First-principles data

As measured, Ti (P63/mmc) has a shear modulus of 43.8 GPa (293 K), a Young's modulus of 105 GPa (α, commercially pure), a C11 of 162.4 GPa (single crystal), a C12 of 92 GPa (hcp alpha, single crystal, ultrasonic), a C13 of 66 GPa (single crystal) and a C33 of 181 GPa (α (hcp), single crystal, 298 K). We ran PET-MAD-S 1.6 (machine-learned potential) on alpha-Ti [P6_3/mmc, No. 194] and found that its VRH shear modulus G is 28.64 GPa, its modulus of elasticity (Hill average) is 78.29 GPa, its C11 is 141.6 GPa, its C12 is 97.53 GPa, its C13 is 55.22 GPa and its C33 is 180.5 GPa.
When InBeP [P4/nmm] (on the lattice of LiBeP) is calculated with DFT-PBE, the D(E) averaged from about 0.2 eV below to about 0.2 eV above E_F is 0.428 states/eV per atom.
When tetragonal NbMoO5 [I4mm, No. 107] is calculated with DFT (r2SCAN), the D(E) averaged from about 0.2 eV below to about 0.2 eV above E_F is 0.282 states/eV per atom.
We ran DFT-PBE on PbSn4Te5 [I4/mmm] (+3% uniaxial strain along [100]) and found that its cell volume per atom is 34.4 Å^3/atom.
When an atomically thin sheet of TiZr2S4Se2 is calculated with WC, the IP is 5.82 eV.
When zinc-blende CdS [F-43m] (+0.75% biaxial strain in the (110) plane) is calculated with Stillinger-Weber (force field), the energy difference ΔE with respect to the unstrained lattice is 1.160 meV/atom and the average in-plane stress (tensile positive) is 0.989 GPa.
We ran DFT-PBEsol on SbSe3 [P4/mmm] and found that its bulk modulus B_0 is 75 GPa.
We ran MACE-MPA-0 (machine-learned potential) on hexagonal MnAuP [P-62m, No. 189] and found that its cell volume per atom is 16.3 Å^3/atom.
We ran DFT-PBE on MnTiO3 [R3c] (+3% biaxial strain in the (0001) plane, other dimensions held) (remark: doubtful) and found that its directionally averaged hole effective mass (harmonic mean) is 5.282 m₀.
We ran DFT-PBE on WMoO6 [Cmm2] (+2% uniaxial strain along [100], other dimensions held) (remark: doubtful) and found that its directionally averaged hole effective mass (harmonic mean) is 1.886 m₀.
We ran MS2 on Cd3Pb3S5Se [P3m1] (remark: doubtful: it includes the strain energy of another functional's geometry) and found that its E_f is -0.46 eV atom⁻¹.
When Cs3YBr6 [Fm-3m] (at 6 GPa) is calculated with rSCAN, the conduction-band effective mass is 0.71 m₀.
We ran DFT-PBEsol on rhombohedral ordered Ga0.2Al0.8As [R3m, No. 160] and found that its conduction-band effective mass is 0.10 m₀.
When Au3Cu3Sn5Bi [P3m1] (+2.4% biaxial strain in the (0001) plane) is calculated with PET-OMAD-S (machine-learned potential), the cell volume per atom is 21.4 Å^3/atom.
When trigonal GaAl2As3 [P3m1, No. 156] is calculated with PET-MAD-S 1.6 (machine-learned potential), the bulk modulus B_0 is 67 GPa.
In the lab, Li2AgAl (F-43m) shows a volume of 16.00 Å³/atom (diffraction). When cubic Li2AgAl [F-43m, No. 216] is calculated with DFT (LDA), the cell volume per atom is 14.5 Å^3/atom.
We ran PW91 on monoclinic RuNi3GeSi3 [Pm, No. 6] (remark: doubtful: it includes the strain energy of another functional's geometry) and found that its E_f is -0.46 eV atom⁻¹.
When monoclinic WMoS2Se2 [Pm, No. 6] (uniaxial strain ε = +4.5% along [100]) is calculated with GFN1-xTB (tight binding), the cell volume per atom is 18.6 Å^3/atom.
Measurements on Ga1.5Al0.5O3 (alloy, monoclinic beta, C2/m) find a band gap of 5.15 eV (film, XPS energy loss onset). When rhombohedral ordered Ga1.5Al0.5O3 [R3, No. 146] is calculated with HSE06@PBE, the calculated smallest direct gap is 4.816 eV.
As measured, unstrained CuInSe2 (chalcopyrite, I-42d) has a band gap of 1.05 eV. We ran DFT-PBEsol on CuInSe2 [I-42d] (on the lattice of CuGaSe2) and found that its calculated E_g is 0.00 eV.
When tetragonal ordered Cd0.5Zn0.5Te [I4/mcm, No. 140] is calculated with DFT-PBE, the cell volume per atom is 26.9 Å^3/atom.
We ran DFT-PBE on monoclinic InGa2AlSe6 [Cm, No. 8] and found that its cell volume per atom is 26.3 Å^3/atom.
We ran DFT (LDA) on HfZrN2 [C2/m] (remark: doubtful: it includes the strain energy of another functional's geometry) and found that its E_f is -2.18 eV atom⁻¹.
We ran DFT-PBE on rhombohedral PtCoOSe [R3m, No. 160] and found that its cell volume per atom is 14.2 Å^3/atom.